Calculated properties

With r2SCAN+D3(BJ), we obtain for Bi2Ge3O9 (P63/m) ((11-20) in-plane biaxial strain of -1.2%) a volume of 14.5 A^3/atom. Experiment gives unstrained Bi2Ge3O9 (P63/m) a volume of 14.86 Å³/atom (diffraction).